Calculated properties

PuSb in P4/mmm
functional: r²SCAN
remark: doubtful
softest optical mode frequency at q = 0 (negative if unstable): 95.88 cm⁻¹

monoclinic Sc2V2O7 in C2/m, ISPIN = 1
functional: PBEsol
energy relative to the solution obtained from ferromagnetic initial spins: 211.6 meV per V atom

rhombohedral AuAg in R-3m
functional: PET-OMat-S (machine-learned potential)
bulk elastic modulus: 109 GPa

rhombohedral Mg2Hg2S3Te in R3m
functional: PBEsol
formation enthalpy: -0.61 eV/atom

monoclinic Pb5Se5O in C2/m
functional: r²SCAN
mean O-site bond distance (CN = 6): 2.855 Å

orthorhombic LuVPO in Pmma
functional: PBEsol
net spin moment: 0.00 Bohr magnetons per atom

monoclinic C2H6O6 in P21/c, under 3 GPa pressure
functional: rVV10
mean atomic volume: 7.5 Å³/atom
experimental value: C2H6O6 (P21/c) at ambient pressure: volume = 8.73 Å³/atom (100 K, diffraction)

monoclinic Sc2Mn2Ga2C in C2/m, under 10 GPa pressure
functional: vdW-DF3-opt2
DOS within ~0.2 eV of EF: 0.536 states/eV per atom

orthorhombic GaAlNBi in Pmn21, biaxial ε∥ = +3.6%, (010) plane
functional: rev-vdW-DF2
DOS within ~0.2 eV of EF: 0.291 states/eV per atom
mean in-plane stress (negative in compression): 4.651 GPa

MnNb2O6 in P42/mnm
functional: PBEsol+SOC
largest on-site spin moment: 4.342 μ_B
max. abs. orbital moment on a single atom: 0.003 μ_B

tetragonal Ti4Mn3Rh in P4/mmm, -4.5% [110] uniaxial strain
functional: rSCAN
DOS within ~0.2 eV of EF: 0.781 states/eV per atom
energy relative to the unstrained structure: 16.11 meV per atom
longitudinal stress in uniaxial tension (+) or compression (−): -8.522 GPa

rhombohedral BaCu2Al in R-3m
functional: HSE06
DOS within ~0.2 eV of EF: 0.456 states/eV per atom
average vF: 6.604 10⁵ m/s

monoclinic NbW2Mo8 in C2/m
functional: r²SCAN
calculated band gap: 0.00 eV

trigonal ScNb3C2P2 in P3m1, +1% [1-100] uniaxial strain
functional: SG4
DOS within ~0.2 eV of EF: 0.229 states/eV per atom

trigonal CoNi3Cu2 in P3m1
functional: mBEEF
DOS within ~0.2 eV of EF: 0.819 states/eV per atom
spin polarisation of the electronic states near the Fermi level: -64.08 %
largest on-site spin moment: 1.893 μ_B

monoclinic Sr2Mg2AgAu3Zn2 in C2
functional: PBEsol
mean atomic volume: 21.8 Å³/atom